Simulation summary

According to DFT (PBEsol), Al2PN [P-4m2, #115] has a volumetric mass density of 2.784 g cm⁻³, an avg. NN distance rNN of 2.058 Å, an average nearest-neighbor distance around P (CN = 4) of 2.291 Å and an average nearest-neighbor distance around N (CN = 4) of 1.981 Å.
At the DFT (PBEsol) level, hexagonal PtPb shows a volumetric mass density of 15.22 g cm⁻³, an avg. NN distance rNN of 2.786 Å, a cell parameter a of 4.304 Å, a unit-cell parameter c of 5.470 Å and a mean Pb-site bond distance (CN = 6) of 2.837 Å. As measured, it has a = 4.258, c = 5.467 Å (anti-NiAs type, 298 K).
At the DFT (r2SCAN) level, vacancy-ordered double perovskite Cs2WCl6 [Fm-3m] shows a volumetric mass density of 4.036 g cm⁻³, an avg. NN distance rNN of 2.661 Å, a cell parameter a of 10.29 Å and a mean W-site bond distance (CN = 6) of 2.380 Å. As measured, it has a = 10.326 Å (synchrotron powder X-ray diffraction).
According to DFT (PBEsol), Li2CuSb [P6_3/mmc, #194] has a volumetric mass density of 4.685 g cm⁻³, an avg. NN distance rNN of 2.631 Å, a cell parameter a of 4.404 Å, a unit-cell parameter c of 8.407 Å and a mean Sb-site bond distance (CN = 11) of 2.783 Å.
According to DFT (PBEsol), Mg3N [P6_322, #182] has a volumetric mass density of 2.244 g cm⁻³, an avg. NN distance rNN of 2.170 Å, a cell parameter a of 5.390 Å, a unit-cell parameter c of 5.113 Å and a mean Mg-site bond distance (CN = 2) of 2.170 Å.
At the DFT (PBEsol) level, nickel trialuminide [P-6m2, #187] shows a volumetric mass density of 4.088 g cm⁻³, an avg. NN distance rNN of 2.536 Å, a cell parameter a of 2.809 Å, a unit-cell parameter c of 8.301 Å and a mean Al-site bond distance (CN = 12) of 2.756 Å. In experiments on NiAl3 (ε, Pnma), the density is 3.95 g/cm³.
At the DFT (PBEsol) level, CdSnSSe [R3m] shows a volumetric mass density of 6.148 g cm⁻³, an avg. NN distance rNN of 2.798 Å, a cell parameter a of 4.053 Å, a unit-cell parameter c of 19.49 Å and a mean Cd-site bond distance (CN = 6) of 2.787 Å.
At the DFT (PBEsol) level, LiZnN [F-43m] shows a volumetric mass density of 4.997 g cm⁻³, an avg. NN distance rNN of 2.104 Å, a cell parameter a of 4.859 Å and a mean N-site bond distance (CN = 8) of 2.104 Å. Measurements on it find a density of 4.61 g/cm³ (antifluorite type) and a = 4.89 Å (C1 type, ordered).
At the DFT (PBEsol) level, rock-salt barium sulphide [Fm-3m, #225] shows a volumetric mass density of 4.409 g cm⁻³, an avg. NN distance rNN of 3.171 Å, a cell parameter a of 6.343 Å and a mean Ba-site bond distance (CN = 6) of 3.171 Å. Measurements on BaS (Fm-3m) find a density of 4.25 g/cm³ (cubic, 298 K) and a = 6.39 Å (rock salt).
At the DFT (PBEsol) level, gamma-magnesium orthosilicate (ε_[001] = +1.6%, uniaxial) shows a volumetric mass density of 3.519 g cm⁻³, an avg. NN distance rNN of 1.785 Å, a shortest Si–neighbor distance in the first coordination shell of 1.676 Å, a largest Si–ligand distance in the first coordination shell of 1.676 Å and a mean lateral strain ε_lat of -0.393 %. Measurements on unstrained Mg2SiO4 (ringwoodite (γ), Fd-3m) find a density of 3.559 g/cm³ (single crystal).
According to DFT (PBEsol), half-Heusler TiNiSi (ε_[001] = -1.2%, uniaxial) has a volumetric mass density of 5.359 g cm⁻³, an avg. NN distance rNN of 2.384 Å, a shortest Ni–neighbor distance in the first coordination shell of 2.384 Å, a largest Ni–ligand distance in the first coordination shell of 2.384 Å and a mean lateral strain ε_lat of 0.341 %.
According to DFT (PBEsol), aluminum antimonide has a volumetric mass density of 4.209 g cm⁻³, an avg. NN distance rNN of 2.671 Å, a cell parameter a of 6.168 Å and a mean Sb-site bond distance (CN = 4) of 2.671 Å. In experiments on it, the density is 4.26 g/cm³ (300 K) and a = 6.136 Å (sphalerite, 298 K).
At the DFT (PBEsol) level, Rb2Sb2Al2O7 [P-3m1, #164] shows a volumetric mass density of 4.105 g cm⁻³, an avg. NN distance rNN of 1.985 Å, a cell parameter a of 5.687 Å, a unit-cell parameter c of 8.382 Å and a mean Rb-site bond distance (CN = 9) of 3.042 Å.
According to DFT (PBEsol), PdAsS [P213] has a volumetric mass density of 6.812 g cm⁻³, an avg. NN distance rNN of 2.356 Å, a cell parameter a of 5.926 Å and a mean Pd-site bond distance (CN = 6) of 2.484 Å. In the lab, it shows a = 5.949 Å.
At the DFT (PBEsol) level, rock-salt RbH [Fm-3m] shows a volumetric mass density of 2.760 g cm⁻³, an avg. NN distance rNN of 2.963 Å, a cell parameter a of 5.926 Å and a mean H-site bond distance (CN = 6) of 2.963 Å. As measured, it has a density of 2.6 g/cm³ (rock salt, direct determination) and a = 6.036 Å (X-ray powder diffraction).
At the DFT (PBEsol) level, ordered Si0.5Sn0.5 [Imm2, #44] shows a volumetric mass density of 4.301 g cm⁻³, an avg. NN distance rNN of 2.477 Å, a cell parameter a of 4.237 Å, a unit-cell parameter b of 7.328 Å, a unit-cell parameter c of 7.300 Å and a mean Sn-site bond distance (CN = 4) of 2.660 Å.